Simulation summary

r²SCAN predicts that Ru7Nb3O20 [P21/m] (remark: the magnetic order is undecided) has a largest atomic moment of 0.78 μB, a magnetisation of 0.05 T and a size of the spin polarisation at Fermi level of 23 %.
r2SCAN+U+rVV10 predicts that CuP2O6 [C2/c, monoclinic] (remark: the magnetic order is undecided) has a largest atomic moment of 0.79 μB, a magnetisation of 0.00 T and a lead of parallel spins over the best other order of -3 meV per magnetic atom.
r2SCAN+U gives magnesium iron oxide (MgFe5O9) [P-1, triclinic] (remark: the magnetic order is undecided) a largest atomic moment of 3.88 μB, a magnetisation of 0.31 T and a lead of parallel spins over the best other order of -177 meV per magnetic atom.
In experiments on BaFeO3 (cubic perovskite, Pm-3m), the saturation moment per atom is 0.7 μB (powder, in a saturating field, magnetisation). r2SCAN+U gives barium iron oxide (BaFeO3) [R3m, rhombohedral] a largest atomic moment of 3.77 μB, a magnetisation of 0.00 T and a lead of parallel spins over the best other order of -63 meV per magnetic atom.
r2SCAN+rVV10 predicts that intermetallic La4ScAu2Bi [I4/mcm, tetragonal] (remark: the magnetic order is undecided) has a largest atomic moment of 0.08 μB, a magnetisation of 0.05 T and a size of the spin polarisation at Fermi level of 32 %.
r2SCAN+rVV10 predicts that titanium gallium aluminum antimonide (TiGa23Al8Sb32) [Cmm2, orthorhombic] (remark: the magnetic order is undecided) has a largest atomic moment of 0.86 μB, a magnetisation of 0.01 T and a lead of parallel spins over the best other order of 0.0 meV per magnetic atom.
r2SCAN+U gives manganese oxide (Mn11O12) [P4/nmm, tetragonal] (remark: the magnetic order is undecided) a largest atomic moment of 4.19 μB, a magnetisation of 0.00 T and a size of the spin polarisation at Fermi level of 0.00 %.
r2SCAN+rVV10 predicts that Mg3MnB8F32 [P2/m, monoclinic] (remark: the magnetic order is undecided) has a largest atomic moment of 4.28 μB, a magnetisation of 0.11 T and a lead of parallel spins over the best other order of 0.0 meV per magnetic atom.
r²SCAN predicts that intermetallic MnNi3Al4 [P4/mmm, tetragonal] (remark: the magnetic order is undecided) has a largest atomic moment of 3.08 μB, a magnetisation of 0.00 T, a size of the spin polarisation at Fermi level of 0.00 % and a lead of parallel spins over the best other order of -3 meV per magnetic atom.
r2SCAN+U gives TaCu7LaBa16Te7O48 [P2/m, monoclinic] (remark: the magnetic order is undecided) a largest atomic moment of 0.72 μB, a magnetisation of 0.01 T and a lead of parallel spins over the best other order of -12 meV per magnetic atom.
r2SCAN+U+rVV10 predicts that Na2Co5O10 [P1] has a largest atomic moment of 1.04 μB, a magnetisation of 0.00 T and a lead of parallel spins over the best other order of -18 meV per magnetic atom.
r²SCAN gives NaSr4GdYAlB6O18 [P1, triclinic] (remark: the magnetic order is undecided) a largest atomic moment of 6.88 μB.
r²SCAN predicts that RbMnZnAs2 [P42/mmc] has a largest atomic moment of 3.88 μB, a magnetisation of 0.38 T, a size of the spin polarisation at Fermi level of 100 % and a lead of parallel spins over the best other order of 47 meV per magnetic atom.
r²SCAN predicts that strontium bismuth ruthenium oxide (Sr2BiRuO6) [C2/m, monoclinic] has a largest atomic moment of 1.60 μB, a magnetisation of 0.00 T and a lead of parallel spins over the best other order of -35 meV per magnetic atom.
r²SCAN predicts that Ag13Sb12O37 [R3, rhombohedral] (remark: the magnetic order is undecided) has a largest atomic moment of 0.41 μB, a magnetisation of 0.01 T, a size of the spin polarisation at Fermi level of 100 % and a lead of parallel spins over the best other order of 3 meV per magnetic atom.
r2SCAN+rVV10 predicts that Ta10Te5Se13 [Cm, monoclinic] (remark: the magnetic order is undecided) has a largest atomic moment of 0.16 μB, a magnetisation of 0.00 T, a size of the spin polarisation at Fermi level of 0.00 % and a lead of parallel spins over the best other order of -1 meV per magnetic atom.